GeIn2O7Si in Cm by DFT-r2SCAN => ε(0) 10.0
Ba2O6TiZr in Fm-3m by DFT-PBEsol => ε(0) 106.9
Pb2ZrTiO6 in P4mm by DFT-PBE => ε(0) 78.7 [expt.: PbZr0.5Ti0.5O3 (tetragonal perovskite, mainly c-axis oriented, slight rhombohedral content, P4mm): static permittivity = 250 (film, along c, 300 K, LCR meter)]
Ti2N2O in Imm2, on the lattice of Ge2N2O by DFT-PBEsol => ε(0) 11.7
CdZn7S8 in P3m1, +5.4% shear strain between [0001] and [1-100] by DFT-r2SCAN => ε(0) 8.7
BeS2Zn in P3m1, (0001) biaxial strain, ε = -3% by DFT-PBE => ε(0) 8.0
Al2GaP3 in I-4m2 by DFT-PBEsol => ε(0) 11.2
cubic BaZrO3 in Pm-3m, started as P4mm by DFT-PBEsol => ε(0) 74.6 [expt.: static permittivity = 40 (perovskite, ceramic)]
Al2GaInO6 in R3 by DFT-PBE => ε(0) 13.7
MgCdZn2O4 in Pm by DFT-PBEsol (remark: doubtful) => ε(0) 9.8
GaAl3P2As2 in Pm, +2% biaxial strain in the (001) plane, other dimensions held by DFT-PBE => ε(0) 12.3
AlLa2O6Sc in R-3, using the La2LuAlO6 cell parameters by DFT (LDA) => ε(0) 39.9